Calculated properties

ZrVNi2Ge4 in P4mm by SevenNet-l3i5 (machine-learned potential) → volume 15.0 Å³/atom
Ge₁₃C in I4̄m2, #119 by GFN1-xTB (tight binding) → volume 22.5 Å³/atom
AgIn₃Sb₂Te₂ in P4̄m2, #115 by SCAN+rVV10 → volume 33.8 Å³/atom
TaNb3O8F4 in Pmm2 by hybrid DFT (HSE06) → volume 15.1 Å³/atom
Li3VO4 in I-43m by hybrid DFT (HSE06) → volume 8.3 Å³/atom; vs experimental value: Li3VO4 (Pmn21): volume 10.65 Å³/atom (diffraction)
C₄F₁₂O₅Sb₂ in C2/c, #15, under an applied pressure of 4 GPa by HSE06+D3(BJ) → volume 11.7 Å³/atom; vs experimental value: C4F12O5Sb2 (C2/c) at ambient pressure: volume 14.76 Å³/atom (diffraction)
LaAgW₂O₈ (silver lanthanum double tungstate) in I4̄, #82, uniaxially strained by +0.5% along [110] by MACE-MPA-0 (machine-learned potential) → volume 14.6 Å³/atom
FeNi2Au in R-3m, -1.5% biaxial strain in the (0001) plane by DFT (r2SCAN) → volume 12.9 Å³/atom
Pb4SSe2Te in F222 by GFN1-xTB (tight binding) → volume 26.5 Å³/atom
AgTi₇ in Fm3̄m, #225 by PET-OMAD-S (machine-learned potential) → volume 16.5 Å³/atom
Ca₆SiGe₅ in C2, #5 by DFT (r2SCAN) → volume 24.5 Å³/atom
rhombohedral elemental sulfur in R3̄, #148, biaxial ε_∥ = +0.75%, (0001) plane by HSE06+D3 → volume 26.3 Å³/atom; vs experimental value: unstrained S (R-3): volume 24.10 Å³/atom (diffraction)
KC₂N₂I in C2/m, #12, uniaxially strained by +2% along [010] by hybrid DFT (HSE06) → volume 27.0 Å³/atom
Ni₂SnCuIn₂ in P3m1, #156 by MACE-MPA-0 (machine-learned potential) → volume 18.5 Å³/atom
BiAs₃Te₆ in P2₁/m, #11 by PET-MAD-S 1.6 (machine-learned potential) → volume 34.1 Å³/atom
Ca₅P₈ in C2/m, #12, biaxial ε_∥ = -1%, (001) plane by SevenNet-0 (machine-learned potential) → volume 22.4 Å³/atom